{"formula": "zincblende boron phosphide", "case": "(110) biaxial strain, ε = -1%", "xc": "GGA-PBEsol", "lowest zone-centre optic mode frequency (negative when imaginary) [1/cm]": 819.4, "directionally averaged lattice thermal conductivity κ_L at 300 K [W/mK]": 553.5, "mean κ_lat of the monoisotopic crystal at T = 300 K [W/mK]": 624.5, "experiment": "unstrained BP (F-43m): thermal conductivity = 490 W/(m K) (295 K, time-domain thermoreflectance)"}
{"formula": "In2Y2S", "sg": "R-3m", "case": "(0001) biaxial strain, ε = +1%", "xc": "r2SCAN meta-GGA", "lowest zone-centre optic mode frequency (negative when imaginary) [1/cm]": 48.15}
{"formula": "aluminum nitride", "case": "(11-20) biaxial strain, ε = -0.75%", "xc": "r2SCAN meta-GGA", "lowest zone-centre optic mode frequency (negative when imaginary) [1/cm]": 249.3, "directionally averaged lattice thermal conductivity κ_L at 300 K [W/mK]": 348.5, "κ_L (⊥ c, 300 K) [W/mK]": 359.8, "phonon thermal conductivity along the c-axis at 300 K [W/mK]": 325.7, "mean κ_lat of the monoisotopic crystal at T = 300 K [W/mK]": 348.9, "experiment": "unstrained AlN (P63mc): thermal conductivity = 170 W/(m K) (manufacturer's data); unstrained AlN (wurtzite, P63mc): thermal conductivity = 2.85 W/(cm K) (300 K, highest measured value), thermal conductivity = 2.5 W/(cm K) (single crystal, 300 K)"}
{"formula": "W2Se3Te", "sg": "P3m1", "case": "(0001) biaxial strain, ε = +1.5%", "xc": "rVV10", "lowest zone-centre optic mode frequency (negative when imaginary) [1/cm]": 20.52}